Calculated properties

Crystal; Space group; Case; Method; Remark; Result; observed
BaPdAgBiSb; Pma2; 2 + 2 superlattice; PET-MAD-S 1.6 (machine-learned potential); -; K0 60 GPa; -
TiSiO4; I41md; -; RPA@r2SCAN; -; formation enthalpy -2.97 eV per atom; -
Mg2Cd2CoCu3; P4/mmm; 2 + 2 superlattice; LDA; -; "density of electronic states g(E) within roughly 0.4 eV on either side of the Fermi level 0.508 states/eV per atom; near-EF spin polarization -19.30 %"; -
alpha-Ta2C; P-3m1; -; PBEsol; -; K0 273 GPa; -
Ge2Hf6N; P-31m; -; HSE06; -; formation enthalpy -0.46 eV per atom; -
Pd2Pt2NiCu3; P4mm; 1 + 1 superlattice; LDA; -; atomic volume 12.7 Å^3/atom; -
S5Se2Sn2TeZr2; P3m1; 4/4 SL; rev-vdW-DF2; -; density of electronic states g(E) within roughly 0.4 eV on either side of the Fermi level 0.204 states/eV per atom; -
As2CdHgP2; C222; 2/2 SL; PBEsol; -; atomic volume 23.4 Å^3/atom; -
NbIn intermetallic; R-3m; -; PBEsol+DMFT; -; "largest long-lived d-shell local moment in the paramagnetic state 0.147 Bohr magnetons; largest instantaneous d-electron local moment 1.762 Bohr magnetons; quasiparticle mass renormalization 1.127"; -
fluorite-type PtAl2; Fm-3m; -; HSEsol; -; calculated band gap Eg 0.00 eV; band gap 0 eV (a metal, no gap)
TiIr intermetallic; P4/mmm; -; WC; -; density of electronic states g(E) within roughly 0.4 eV on either side of the Fermi level 0.939 states/eV per atom; -
Al2CuLiS2Se2; C2; 1/1 SL; LDA; doubtful: it includes the strain energy of another functional's geometry; formation enthalpy -1.00 eV per atom; -
WPt4 intermetallic; I4/m; -; vdW-DF-C09; -; density of electronic states g(E) within roughly 0.4 eV on either side of the Fermi level 0.823 states/eV per atom; -
Au8CuAgIn2 intermetallic; Pmma; 2/2 SL; r2SCAN; -; atomic volume 17.8 Å^3/atom; -
cubic perovskite yttrium orthoaluminate; -; -; PBEsol; -; "average high-frequency dielectric constant 4.682; optical absorption threshold at 10 per micron 4.634 eV; reflectance R at λ = 589 nm 14.77 %; RI at 589 nm 2.249; imaginary refractive index (589 nm) 0.000; RI at 193 nm 2.495"; "YAlO3 (Pnma): refractive index 1.95 (single crystal, at 370 nm, Ce-activated); YAlO3 (orthorhombic distorted perovskite (Pbnm), Pnma): electronic permittivity 3.7 (single crystal, along c, 300 K, spectroscopic ellipsometry)"
silver(III) oxide; Fdd2; -; HSE06; -; calculated band gap Eg 1.72 eV; -